Simulation summary

Calculations on ZnPdAg3 [Cm] with HSE06 (remark: doubtful: it includes the strain energy of another functional's geometry) yield a formation enthalpy of -0.1 eV atom⁻¹.
With PET-OMat-S+D3(BJ) (machine-learned potential), we obtain for Bi3SbSeTe5 [R3m] a C44 of 23.27 GPa and a Voigt-Reuss-Hill Poisson ratio ν_VRH of 0.290.
Calculations on Hf4AuAsO2 [P-6m2] with MACE-MPA-0 (machine-learned potential) yield a modulus of rigidity (Hill average) of 36.41 GPa, a modulus of elasticity (Hill average) of 100.5 GPa, a C11 of 161.0 GPa, a C12 of 113.9 GPa, a C13 of 131.3 GPa and a C33 of 208.8 GPa.
Calculations on In8P3Sb5 [P3m1] with HSE06 (remark: doubtful: it includes the strain energy of another functional's geometry) yield a formation enthalpy of -0.2 eV atom⁻¹.
Calculations on SnTe2 [Pa-3] with PET-OMat-S (machine-learned potential) yield an average volume per atom of 37 Å³ per atom.
With r²SCAN, we obtain for HfTaV2O6 [R3] (under 20 GPa) an average volume per atom of 10 Å³ per atom.
With PBEsol, we obtain for UPt [Cmcm] (biaxial ε∥ = +3.6%, (001) plane) (remark: doubtful: a label or description may not fit the structure that was computed; without LO-TO splitting) a highest-frequency Γ mode without LO–TO splitting of 139 cm⁻¹.
Calculations on Zr4FeCu3 [P4/mmm] with SevenNet-0 (machine-learned potential) (remark: doubtful: it relaxed to a cell whose proportions differ from the given one's by over 8%; without LO-TO splitting) yield a highest-frequency Γ mode without LO–TO splitting of 183 cm⁻¹.
Calculations on V2TiSi2C5 [P3m1] (+1% biaxial strain in the (0001) plane) with mBEEF (remark: doubtful: the average over energy may be far from the value at the Fermi level itself, and can even change the other way) yield a DOS within ~0.2 eV of EF of 0.391 states/eV per atom.
Calculations on V4IrNi3 [R-3m] (under 1.5 GPa) with PBEsol yield a unit-cell edge length a of 4.099 Å, a lattice constant c of 20.09 Å, a volumetric mass density of 9.751 g cm⁻³, a nearest-neighbor distance averaged over all atoms of 2.385 Å, a minimum first-shell distance around Ir of 2.606 Å and a maximum first-shell Ir–neighbour separation r_max of 2.724 Å.
Calculations on LaFCl2 [P63/mmc] (biaxial ε∥ = +0.8%, (0001) plane) with r2SCAN+D3(BJ) yield an energy difference ΔE with respect to the unstrained lattice of 1.283 meV atom⁻¹ and an average in-plane normal stress (+ tensile, − compressive) of 1.246 GPa.
With PET-OMAD-S (machine-learned potential), we obtain for Hg3BeS4 [R3m] a lowest optical phonon frequency at Γ (imaginary shown as negative) of 16.92 cm⁻¹.
With HSE06, we obtain for Ca3SiO [Pnma] (under 1.5 GPa) a computed band-gap energy of 0.6 eV. Experiment gives Ca3SiO (Pnma) at ambient pressure a band gap of 0.87 eV (powder, diffuse reflectance).
Calculations on CdAlSbSe [R3m] with PBEsol yield a lowest optical phonon frequency at Γ (imaginary shown as negative) of 39.93 cm⁻¹.
With r²SCAN, we obtain for Au2ZnGa3 [P-4m2] a volumetric mass density of 9.938 g cm⁻³ and a nearest-neighbor distance averaged over all atoms of 2.629 Å.
Calculations on InBi [P-6m2] (under uniaxial strain of -1% in the [0001] direction) with PBEsol yield an average vF of 9.881 10⁵ m/s and a σ_uniaxial (tensile > 0) of -0.298 GPa.
With r2SCAN+D3(BJ), we obtain for C2H6O6 [P21/c] (at 3 GPa) (remark: without LO-TO splitting) a highest-frequency Γ mode without LO–TO splitting of 3158 cm⁻¹. Experimentally, C2H6O6 (P21/c) at ambient pressure has a highest zone-centre phonon of 3498 cm⁻¹ (295 K, polarized infrared reflectance).
Calculations on Ta8W [I4/mmm] with r²SCAN yield an average volume per atom of 18 Å³ per atom.
With SevenNet-l3i5 (machine-learned potential), we obtain for Pt3Cu5 [P4mm] a lowest optical phonon frequency at Γ (imaginary shown as negative) of 89.77 cm⁻¹.
Calculations on Cs2TeAt6 [I4/mmm] with OFR2 (remark: doubtful) yield a mh* (harmonic average over directions) of 0.777 m0.
With BLYP, we obtain for SrYF5 [C2/c] a mh* (harmonic average over directions) of 2.453 m0.
With PBEsol, we obtain for In5GaAs3Sb3 [Pmm2] (biaxial ε∥ = +1.5%, (100) plane) a computed band-gap energy of 0.0 eV.
With GW (G₀W₀@PBEsol), we obtain for GeSi7 [Cm] a computed band-gap energy of 1.0 eV.
Calculations on MgCd3S3Se [Pmmm] with HSE06 yield a computed minimum direct energy gap of 0.991 eV.